{"formula": "ordered W0.5Mo0.5Se2", "sg": "R3m", "observed": "W0.5Mo0.5Se2 (alloy, P63/mmc): smallest direct gap = 1.6 eV (80 K, reflectance)", "xc": "evGW0@r2SCAN", "computed minimum direct band gap [eV]": 1.996}
{"formula": "RhNi2Mg3", "sg": "P4/mmm", "xc": "optB88-vdW", "formation energy from the elements [eV per atom]": -0.33}
{"formula": "BaZn2P2", "sg": "P-3m1", "case": "on the lattice of SrZn2P2", "xc": "GLLB-SC", "computed minimum direct band gap [eV]": 1.316}
{"formula": "NaSr2AsO", "sg": "P4/mmm", "xc": "GGA-PBEsol", "computed minimum direct band gap [eV]": 0.465}
{"formula": "ScHfP2", "sg": "I41/amd", "xc": "r²SCAN", "mean density of states in a window of roughly ±0.2 eV centred on EF [states/eV per atom]": 0.323}
{"formula": "Na2SnSTe2", "sg": "P3m1", "case": "on the lattice of Ag2SnSTe2", "xc": "r²SCAN", "mean density of states in a window of roughly ±0.2 eV centred on EF [states/eV per atom]": 0.467}
{"formula": "hexagonal close-packed Al", "case": "+1.6% uniaxial strain along [0001]", "xc": "HISS", "frequency of the lowest Γ-point optical mode (negative values denote imaginary frequencies) [cm-1]": 142.1}
{"formula": "ordered CdSe0.5Te0.5", "sg": "P3m1", "xc": "GW (G₀W₀@r2SCAN)", "computed minimum direct band gap [eV]": 1.143}